DFT results

| Crystal | Space group | Theory | Result | measured |
|---|---|---|---|---|
| Ba2LiSb | Fm-3m | r2SCAN+rVV10 | cell volume per atom 36.9 Å3/atom | - |
| TcCeSi2 | P-1 | DFT (PBE) | ρ_calc 6.58 g/cm^3; energy above the lowest-energy combination of other phases 27 meV/atom; cohesive energy 5.77 eV/atom; density of states at the Fermi level 1.17 per eV per atom | - |
| ReNbO6 | P1 | r2SCAN+U | magnetization M 0.00 μB per atom | - |
| PtPdNiGe | Fmmm | DFT (r2SCAN) | E_form -0.33 eV/atom | - |
| Hg2CuTlO4 | I4/m | rev-vdW-DF2 | cell volume per atom 17.1 Å3/atom | - |
| La2ScAl3 | P63/mmc | DFT (r2SCAN) | E_form -0.46 eV/atom | - |
| K10I9 | C2/m | r2SCAN+rVV10 | ρ_calc 2.98 g/cm^3; energy above the lowest-energy combination of other phases 23 meV/atom; cohesive energy 2.76 eV/atom | - |
| Li7Fe7Mo2O16 | C2/m | r2SCAN+U | E_form -1.89 eV/atom | - |
| MnTa | Pm-3m | DFT (PBE) | magnetization M 0.00 μB per atom | - |
| BiI3 (bismuth(III) iodide) | P6_322 | DFT (PBE) | magnetization M 0.00 μB per atom | - |
| InPt2Y | P6_3/mmc | DFT (r2SCAN) | E_form -1.07 eV/atom | - |
| Ni3La | R-3m | DFT (PBE) | E_form -0.32 eV/atom | formation enthalpy -84.1 kJ/mol, or -0.218 eV/atom |
| La2MgMnO6 | P21/c | r2SCAN+U | magnetization M 0.00 μB per atom | - |
| Sc8HfP | P63/mmc | DFT (r2SCAN) | cell volume per atom 23.9 Å3/atom | - |
| CoBa2SbO6 | C2/c | r2SCAN+U | E_form -2.25 eV/atom | - |
| TaInSr2O6 | R32 | DFT (r2SCAN) | cell volume per atom 13.5 Å3/atom | TaInSr2O6 (C2/m): volume 13.61 Å³/atom (diffraction) |